Calculated properties

rhombohedral ordered Mg₀.₇₅Cd₀.₂₅Te₀.₂₅S₀.₇₅ (R3m); LDA; volume: 25.2 Å³ per atom
ZnSeO4 (I41/a); rVV10; volume: 12.3 Å³ per atom
tetragonal intermetallic W₅TiAl₂ (P-4m2); PBEsol; lowest optical phonon at the zone centre (negative if imaginary): 105.9 cm⁻¹; resistivity from phonons at 300 K (in the basal plane): 84.54 μΩ cm; resistivity from phonons at 300 K (along c): 45.60 μΩ cm; electron-phonon coupling constant λ: 0.495; electrons' mean free path at 300 K: 3.690 nm
cubic intermetallic Mn₂CoGa (F-43m), +0.8% biaxial strain in the (111) plane; MS-PBEl; volume: 12.9 Å³ per atom
AlN (R3m), -0.8% uniaxial strain along [0001]; PET-OMat-S (machine-learned potential); volume: 10.6 Å³ per atom [expt.: unstrained AlN (P63mc): volume = 10.43 Å³/atom (diffraction)]
rhombohedral H₄PbNCl₃ (R3); r2SCAN; lattice constant a: 7.533 Å; lattice constant c: 10.76 Å; density: 3.125 g/cm³; mean distance to the nearest neighbour: 1.640 Å; shortest distance from Cl to its first shell of neighbours: 2.260 Å; longest distance from Cl to its first shell of neighbours: 2.260 Å
monoclinic Cd₅HgS₄Se₂ (C2); HSE06+D3(BJ); hole mass (harmonic mean over directions): 0.592 m_e
trigonal Mg₃Ga₃Si₂TaO₁₄ (P321); LDA (remark: doubtful: it includes the strain energy of another functional's geometry); energy of formation: -2.87 eV per atom
delafossite AgGaO₂ (R-3m), +3% uniaxial strain along [1-100]; BLYP+D3(BJ); calculated smallest direct gap: 1.517 eV [expt.: unstrained AgGaO2 (Pna21): band gap = 2.2 eV (powder)]
orthorhombic intermetallic TiCrRu₅Ir (Amm2); HSE06; density of states within about 0.2 eV of the Fermi level: 0.692 states/eV per atom
TaSn3S5Te2Se (Pm); HSE06 (remark: doubtful: it includes the strain energy of another functional's geometry); energy of mixing from TaSn3S5Se3 and TaSn3S5Te3 in the Pm structure: 4.320 meV/atom
trigonal AsSeCl (P3m1); LDA; volume: 22.5 Å³ per atom
β-Cu₂HgI₄ (I-42m), -1.5% uniaxial strain along [001]; RS-DDH; calculated band gap: 2.10 eV [expt.: Cu2HgI4 (I-42m): band gap = 1.96 eV (film, optical measurement)]
LuHAt2 (P63/mmc), at 2 GPa; r2SCAN+D3(BJ); lowest optical phonon at the zone centre (negative if imaginary): 16.21 cm⁻¹
RbHgInBr6 (P312), on the lattice of CsHgInBr6; PBEsol; lowest optical phonon at the zone centre (negative if imaginary): 27.38 cm⁻¹; mean electronic relative permittivity: 3.367; long-wavelength refractive index (mean over directions): 1.835
trigonal Rb₂NaAlF₆ (rubidium sodium aluminum fluoride) (P-3m1); HSE06+BSE; binding energy of the lowest direct exciton: 1.964 eV; energy of the lowest bright exciton: 6.518 eV; refractive index at 589 nm with excitons: 1.390
Pd5Hg (C2/m); MACE-MPA-0 (machine-learned potential); highest zone-centre vibration of the computed cell: 188.7 cm⁻¹
orthorhombic intermetallic ZrRhNiCu (Pmmm), +4.5% uniaxial strain along [001], other dimensions held; r2SCAN (remark: without LO-TO splitting); top optical phonon: 210 cm⁻¹
monoclinic Zr₂Te₃SeCl₄ (Cm), +3% shear strain between [100] and [010]; HSE06; mean distance to the nearest neighbour: 2.566 Å; shortest distance from Se to its first shell of neighbours: 2.501 Å; longest distance from Se to its first shell of neighbours: 3.125 Å
VRuF6 (R-3); PBEsol; density of states within about 0.2 eV of the Fermi level: 0.600 states/eV per atom; spin polarisation near the Fermi level: 99.98 %; shear modulus (Hill average): 34.12 GPa; Young's modulus (Hill average): 77.90 GPa; elastic constant C11: 74.30 GPa; elastic constant C12: -9.64 GPa
cubic intermetallic CaYAgGa (F-43m); HSE06 (remark: doubtful: it includes the strain energy of another functional's geometry); energy of formation: -0.45 eV per atom
tetragonal HgPbS₂ (mercury lead sulfide) (P-4m2); PBEsol; highest zone-centre vibration of the computed cell: 264.4 cm⁻¹
tetragonal Zr₂VC₃ (zirconium vanadium carbide) (I4/mmm), on the lattice of Zr2TiC3; HSE06; calculated band gap: 0.00 eV
hexagonal Ba₃Sr₃As₄P₂ (P-62m); MACE-MPA-0 (machine-learned potential); shear modulus (Hill average): 18.33 GPa; Young's modulus (Hill average): 46.70 GPa; elastic constant C11: 51.64 GPa; elastic constant C12: 23.85 GPa; elastic constant C13: 23.85 GPa; elastic constant C33: 64.99 GPa
rhombohedral Pb₄SnTe₅ (lead tin telluride) (R-3m), -1% biaxial strain in the (0001) plane; r2SCAN; energy relative to the unstrained cell: 1.391 meV/atom; mean in-plane stress, positive in tension: -0.654 GPa
orthorhombic ordered Mg₀.₅Zn₀.₅Te (Pmc2₁), +2.4% biaxial strain in the (100) plane; r2SCAN; longest distance from Mg to its first shell of neighbours: 2.847 Å; strain normal to the (100) plane: -1.786 %
triclinic ordered PbHg₂Se₁.₅S₁.₅ (P1); HSE06 (remark: doubtful: it relaxed to a cell whose proportions differ from the given one's by over 8%); calculated band gap: 2.04 eV
hexagonal intermetallic TaMoRu₃Ag₃ (P-6m2); r2SCAN; density: 12.26 g/cm³; mean distance to the nearest neighbour: 2.765 Å; lattice constant a: 5.597 Å; lattice constant c: 4.512 Å; mean distance from the Ag site to its 12 nearest neighbours: 2.788 Å
NaLi2As (R3m), on the lattice of NaLi2P; PBEsol; calculated smallest direct gap: 0.206 eV
Rb2H2S (C2/c), on the lattice of K2H2S; GW (G₀W₀@r2SCAN); calculated smallest direct gap: 5.825 eV
orthorhombic AgAlO₂ (silver aluminum oxide) (Pna2₁), -2.4% biaxial strain in the (001) plane; r2SCAN; lattice constant a: 5.264 Å; lattice constant b: 6.803 Å; lattice constant c: 5.544 Å; density: 5.582 g/cm³; mean distance to the nearest neighbour: 1.897 Å; shortest distance from O to its first shell of neighbours: 1.752 Å [expt.: AgAlO2 (Pna21): a = 5.431, b = 6.98, c = 5.375 Å (diffraction, on the paper's own axes)]
cubic intermetallic HfRuAl₂ (F-43m); GW (G₀W₀@r2SCAN) (remark: doubtful: the gap is so narrow that the bands may be crossed or inverted); calculated smallest direct gap: 0.093 eV